DFT results

When Rh2CoFe5 (I4/mmm) (-1.5% (001) biaxial strain) is calculated with r2SCAN, the magnetic moment is 2.33 μB per atom. We ran rVV10 on C3H12AlN (R3m) (constrained to the C3H12GaN lattice) and found that its calculated smallest direct gap is 5.374 eV. When Li3VO4 (I-42m) is calculated with PBEsol, the volume is 10.5 Å³ per atom. Measurements on Li3VO4 (Pmn21) find a volume of 10.65 Å³/atom (diffraction). We ran revTPSS on NbHfPb2Se6 (P4/mmm) and found that its volume is 26.6 Å³ per atom. We ran LDA on VAg8 (I4/mmm) and found that its magnetic moment is 0.37 μB per atom. We ran r2SCAN on Zn2Au3AgMg2Ca2 (C2) (constrained to the Sr2Mg2AgAu3Zn2 lattice) and found that its mean distance to the nearest neighbour is 2.739 Å and its mean distance from the Ca site to its 8 nearest neighbours is 3.279 Å. When Al2Co8MoNb (P3m1) is calculated with HSE06 (remark: doubtful), the volume is 13.0 Å³ per atom. When Mg4ZnSe5 (R3m) is calculated with PBEsol, the hole mass (harmonic mean over directions) is 0.452 m_e, the shear modulus (Hill average) is 16.65 GPa, the Young's modulus (Hill average) is 45.03 GPa, the elastic constant C11 is 78.12 GPa and the elastic constant C12 is 38.70 GPa.